First-principles data

compound & symmetry & case & functional & remark & result & measured \\
\hline
Zn$_2$Cu$_2$Ca$_3$P$_4$ & P-3m1 & -1.5% strain applied along the [0001] axis & PET-MAD-S 1.6 (machine-learned potential) & - & volume 18.5 Å³ per atom & unstrained Zn2Cu2Ca3P4 (P-3m1): volume 18.71 Å³/atom (diffraction) \\
LiRbI$_2$ & Cmcm & - & BEEF-vdW & - & volume 42.0 Å³ per atom & - \\
AlCuNb$_2$ & I4/mmm & - & BLYP & - & density of states within about 0.2 eV of the Fermi level 0.655 states/eV per atom; mean Fermi velocity 4.136 10⁵ m/s & - \\
ZnCa$_2$Te$_2$S & Immm & - & r2SCAN & - & mean electron mass 0.77 electron masses & - \\
SnGeCO$_6$ & P312 & - & revPBE0 & - & lowest optical phonon at the zone centre (negative if imaginary) -525.8 cm⁻¹ & - \\
PtSr$_2$H$_4$ & I4/mmm & biaxially strained by +1% in the (001) plane & PBEsol & - & volume 14.3 Å³ per atom & - \\
cesium iridium sulfide CsIrS2 & R-3m & - & PBEsol & - & energy of formation -0.74 eV per atom & - \\
GaAlLu$_2$N$_4$ & C2/m & - & LDA (VWN) & doubtful & mean electron mass 0.34 electron masses & - \\
Ag$_2$GeS$_3$ & Cc & biaxially strained by -1% in the (010) plane & r2SCAN & - & energy relative to the unstrained cell 1.052 meV/atom; mean in-plane stress, positive in tension -0.763 GPa & - \\
Ta$_4$P$_4$TeSe$_3$ & C2 & - & SG4 & - & energy of formation -0.70 eV per atom & - \\
CuLuSrS$_3$ & Cmcm & - & PBEsol & - & calculated band gap 1.13 eV & - \\
Nb$_5$TaAsP$_5$ & Imm2 & - & MACE-MPA-0 (machine-learned potential) & - & lowest optical phonon at the zone centre (negative if imaginary) 57.32 cm⁻¹ & - \\
ZnHgCd$_2$S$_4$ & Pmm2 & - & HSE06 & - & calculated smallest direct gap 1.734 eV & - \\
MgP$_4$ & P2$_1$/c & - & HSE06 & - & volume 19.6 Å³ per atom & volume 19.46 Å³/atom (diffraction) \\
Al4CS2O2 & Cmc21 & - & LDA & doubtful: the cell and its end members may not have kept one structure & energy of mixing from Al4CO4 and Al4CS4 in the Cmc21 structure 111.8 meV/atom & - \\
CdZn$_3$Mg$_2$S$_2$Se$_4$ & P1 & biaxially strained by -3% in the (100) plane & PBEsol & - & calculated smallest direct gap 1.678 eV & - \\
Cd2Zn2S3Se & R3m & - & PET-OMAD-S (machine-learned potential) & - & volume 22.7 Å³ per atom & - \\
BIn$_3$N$_3$P & Amm2 & - & AM05 & - & volume 14.9 Å³ per atom & - \\
MgP2O6 & P-31m & - & PBEsol & without LO-TO splitting & top optical phonon 896 cm⁻¹ & - \\
L12 Pd$_3$Ti & Pm-3m & biaxially strained by -2% in the (001) plane & WC & without LO-TO splitting & top optical phonon 244 cm⁻¹ & - \\
AgCuHgGeSe4 & I-4 & +0.5% biaxial strain in the (100) plane & WC & - & calculated band gap 0.00 eV & - \\
Mg4NbO5 & I4/m & - & PET-OMat-S (machine-learned potential) & - & elastic constant C44 73.89 GPa; Poisson's ratio (Hill average) 0.257; longitudinal speed of sound in a polycrystal 7.659 km/s; transverse speed of sound in a polycrystal 4.380 km/s; elastic Debye temperature 662.9 K & - \\
lithium niobite (NbLiO$_2$) & - & biaxially strained by -1% in the (10-10) plane & PBEsol & - & energy relative to the unstrained cell 2.188 meV/atom; mean in-plane stress, positive in tension -3.801 GPa & - \\
Ag$_2$Na$_4$Rb$_2$S$_3$O & Pm & - & PBEsol & doubtful: it relaxed to a cell whose proportions differ from the given one's by over 8% & hole mass (harmonic mean over directions) 3.370 m_e; shear modulus (Hill average) 5.88 GPa; Young's modulus (Hill average) 15.85 GPa; highest zone-centre vibration of the computed cell 575.3 cm⁻¹; energy of mixing from RbNa2AgO2 and RbNa2AgS2 in the Pnnm structure 18.12 meV/atom; Poisson's ratio (Hill average) 0.347 & - \\